Computed values

tetragonal CaMn2Ge2 in I4/mmm / r2SCAN / cell volume per atom 18.9 Å³ per atom; vs measured: volume = 18.92 Å³/atom (diffraction)
Ba4Al5Te11I in I-4 / HSEsol / cell volume per atom 35.0 Å³ per atom
rhombohedral RbYSe2 in R-3m / r2SCAN / cell volume per atom 30.7 Å³ per atom
monoclinic CdPoO3 in Cc / PBEsol / cell volume per atom 14.7 Å³ per atom
orthorhombic K2ZnPb in Cmcm / r²SCAN+rVV10 / cell volume per atom 35.4 Å³ per atom
monoclinic K2PtSbAs in P21 / r2SCAN / cell volume per atom 25.8 Å³ per atom
monoclinic BaFeTeO6 in C2 / r²SCAN+U / cell volume per atom 14.9 Å³ per atom
orthorhombic MnMoN2 in Pca21 / r2SCAN / cell volume per atom 10.6 Å³ per atom